Simulation summary

When Nb4N5 in I4/m (-0.75% [100] uniaxial strain) is calculated with r2SCAN+SOC, the density of states within about 0.2 eV of the Fermi energy is 0.198 states/eV per atom.

When NiRhSi4 in P4/mmm is calculated with PBEsol, the bulk modulus B0 is 172 GPa.

When NaAlSe2S in Cm is calculated with r²SCAN, the calculated density is 3.353 g/cm3, the mean distance to the closest neighbouring atom is 2.429 Å, the unit-cell parameter a is 8.408 Å, the b-axis length is 8.327 Å, the c-axis length is 3.807 Å and the lattice angle β of the conventional cell is 116.9 °.

We ran revPBE0 on BeHg3Se2Te2 in Cmm2 and found that its computed band gap is 1.49 eV.

We ran LDA on ScInN2 in P2/m and found that its bulk modulus B0 is 211 GPa.

When ZnBi2ZrO6 in R3 is calculated with LDA+U, the average volume per atom is 12.9 Å^3/atom.

When CuAlSe2 in P3m1 is calculated with PBEsol, the average volume per atom is 21.5 Å^3/atom. In the lab, CuAlSe2 (I-42d) shows a volume of 21.54 Å³/atom (diffraction).

We ran PBEsol on LiScAuIn in F-43m (remark: doubtful) and found that its εs is 25.3.

We ran PBEsol on SrNiSeO6 in P312 (at p = 6 GPa) and found that its average volume per atom is 11.7 Å^3/atom.

When KIrSe2 in R-3m is calculated with WC (remark: doubtful: it includes the strain energy of another functional's geometry), the formation enthalpy is -0.64 eV per atom.

We ran PET-MAD-S 1.6 (machine-learned potential) on Al2AsSb in I-42d ((001) in-plane biaxial strain of +2.4%) and found that its directionally averaged lattice thermal conductivity κL at 300 K is 30.36 W m-1 K-1, its κ_lat ⊥ c at 300 K is 31.82 W m-1 K-1, its lattice contribution to the c-axis thermal conductivity at 300 K is 27.45 W m-1 K-1 and its directionally averaged lattice thermal conductivity at 300 K without isotope scattering is 30.97 W m-1 K-1.

When Ca2CdTeO6 in R3 is calculated with PBEsol (remark: without LO-TO splitting), the ω_max(Γ) is 674 cm⁻¹.

We ran r²SCAN on Mg2HfZrCu4 in P4/mmm and found that its formation enthalpy is -0.16 eV per atom.

When AuI in Cmme is calculated with optB86b-vdW (remark: without LO-TO splitting), the ω_max(Γ) is 193 cm⁻¹.

When Al2SSe2 in Cm is calculated with PBEsol (remark: without LO-TO splitting), the ω_max(Γ) is 425 cm⁻¹.

We ran r²SCAN on Ge2Sn in I-4m2 (remark: without LO-TO splitting) and found that its ω_max(Γ) is 258 cm⁻¹.

We ran BEEF-vdW on Pb2Fe2OS2F2 in I4/mmm and found that its average volume per atom is 17.2 Å^3/atom.

When Sc2TeS in R3m ((11-20) in-plane biaxial strain of +2%) is calculated with PBEsol, the lowest zone-centre optic mode frequency (negative when imaginary) is 136.1 cm⁻¹.

We ran PET-OMAD-S (machine-learned potential) on In3GaAlSb5 in R3m (remark: without LO-TO splitting) and found that its ω_max(Γ) is 310 cm⁻¹.

We ran HSE06 on LaZn2P2 in I4/mmm (same cell size and shape as LaCu2P2) and found that its density of states within about 0.2 eV of the Fermi energy is 0.262 states/eV per atom.

We ran r²SCAN on MoPt4 in I4/m ((001) in-plane biaxial strain of +1%) (remark: without LO-TO splitting) and found that its ω_max(Γ) is 167 cm⁻¹.

We ran HSE06 on Co2SbAsSe2 in P2_1 (same cell size and shape as Co2SbAsS2) and found that its lowest zone-centre optic mode frequency (negative when imaginary) is 124.9 cm⁻¹.

We ran r²SCAN on LiTiRhPb in F-43m (-0.5% [001] uniaxial strain) and found that its εs is 35.0.

We ran PBEsol on CsNaSeF6 in P312 ((0001) in-plane biaxial strain of +1%) and found that its E_strain is 0.465 meV atom⁻¹ and its average in-plane stress (tensile positive) is 0.365 GPa.

We ran HSE06 on ZrTi3S8 in R-3m and found that its computed band gap is 0.42 eV.

We ran LC-ωPBE on Zn3HgW2O8 in P1 (-2.4% uniaxial strain along [001]) and found that its computed band gap is 6.21 eV.

We ran LDA on InAuNiSn in P3m1 and found that its average volume per atom is 18.7 Å^3/atom.

When ZnS in P6_3mc (+1% strain along [1-100], no Poisson relaxation) is calculated with r²SCAN, the computed band gap is 2.65 eV. Measurements on unstrained ZnS (zincblende, F-43m) find a band gap of 3.54 eV (300 K, direct).

When LaNiAgGa in R3m is calculated with SevenNet-0 (machine-learned potential), the bulk modulus B0 is 72 GPa.

We ran TASK on RbKAu2S2 in Amm2 and found that its computed band gap is 3.31 eV.

When ZnTa2O6 in C2 is calculated with r²SCAN (remark: doubtful), the average electron effective mass is 1.44 m_0.

When Zn3TeS2 in I212121 (+3% biaxial strain in the (001) plane, other dimensions held) is calculated with r²SCAN, the average in-plane stress (tensile positive) is 4.171 GPa.